Computed values

hexagonal GaTe, 2D sheet, 1 ML by PBE+D3 => energy of cleavage 0.27 J/m^2
willemite-II Si3N4, neutral Si vacancy, calculated in a cell of 28 atoms by PBE+D3(BJ) => calculated width of the largest electronic gap close to E_F 3.379 eV, calculated energy gap between occupied and unoccupied states 0.000 eV [measured: undoped Si3N4 (amorphous): band gap 5.0 eV (approximate value)]
potassium sodium silver chloride (K4NaAgCl6) (space group Cmmm) by PET-OMat-S (machine-learned potential) => V/N 29.3 Å³ per atom
CrB-type VB (space group Cmcm) by PBE => calculated energy gap 0.00 eV [measured: band gap 0 eV (metallic, no gap)]
BiSbSe2Te (space group R3m), sheet, 3 layers by SCAN => ionization potential (IP) 5.40 eV
Ta3Nb (space group Fm-3m) by PBEsol => incompressibility 202 GPa
Nb2Cr2CN (space group P2_1/m) by HSE06 => calculated energy gap 0.00 eV
NiSi2 (space group Fm-3m), (111) surface, 9.4 Å film by r2SCAN => work function φ 4.63 eV [measured: NiSi2 (Fm-3m): work function 5.03 eV]
Ca2Cl3Br (space group P-6m2), (11-20) surface, 4.7 Å film by PBE0@PBE => ionization potential (IP) 8.07 eV
wurtzite CdSe (space group P6_3mc), (10-10) surface plane, film thickness 18.7 Å by HSE06@PBE => electron affinity χ 4.45 eV [measured: CdSe (P63mc): electron affinity 4.95 eV (approximate value)]
ε-TaN (space group P-62m) by r²SCAN+SOC => ΔE_f -1.35 eV/atom [measured: TaN (phase not stated): formation enthalpy -252.3 kJ/mol (298 K)]
bismuth aluminum sulfide (BiAlS3) (space group P3m1) by LDA => ΔE_f -0.71 eV/atom
ordered Sn0.5Ge0.5 (space group P6_3mc), neutral antisite Sn on the Ge sublattice, supercell of 36 atoms, under germanium-rich conditions by r2SCAN (remark: doubtful: it includes the strain energy of another functional's geometry) => formation enthalpy 0.08 eV
MgHgZn2S4 (space group Pm) by r2SCAN => CBM effective mass 0.17 m_e
lanthanum yttrium aluminum oxide (LaYAl2O6) (space group R32), Cd incorporated on the Al sublattice, sublattice concentration 1/8 by PBEsol => net spin magnetisation per cell 1 μB, maximum local spin moment 0.119 μB
barium lead titanium oxide (BaPbTi2O6) (space group R3m) by PBEsol => average electronic part of the relative permittivity 6.889, orientationally averaged refractive index in the long-wavelength limit 2.625, birefringence Δn (n_e − n_o) -0.127
ordered In0.4Ga0.6P (space group Cm) by PBE => minimum nearest-neighbour distance 2.378 Å
fcc Ni, (110) surface plane, film thickness 9.9 Å by PBE => work function φ 4.46 eV [measured: work function 5.04 eV (fcc, single crystal, (110) face, photoemission)]
α-cristobalite-like CO2, (100) surface plane, film thickness 4.1 Å by PBEsol => ionization potential (IP) 8.07 eV
PtS2 (space group P-3m1) by SevenNet-0+D3(BJ) (machine-learned potential) => V/N 17.4 Å³ per atom [measured: volume 18.26 Å³/atom (diffraction)]
HfSi3O8 (space group C2), neutral O vacancy (site 2 of 4), calculated in a cell of 24 atoms by PBEsol => calculated width of the largest electronic gap close to E_F 4.805 eV, calculated energy gap between occupied and unoccupied states 4.805 eV
MnP-type NiSi (space group Pnma), (100) surface plane, film thickness 7.8 Å by PBE => surface formation energy 2.10 J/m^2
antifluorite Mg2Ge (space group Fm-3m), (111) surface, 11.1 Å film by PW91 => calculated energy gap 0.55 eV [measured: bulk Mg2Ge (Fm-3m): band gap 0.55 eV (polycrystal, thermal gap, extrapolated to 0 K)]
NiAs-type TiAs, (11-20) surface plane, film thickness 9.0 Å by PBEsol => density of states within about 0.4 eV of the Fermi energy 0.799 states/eV per atom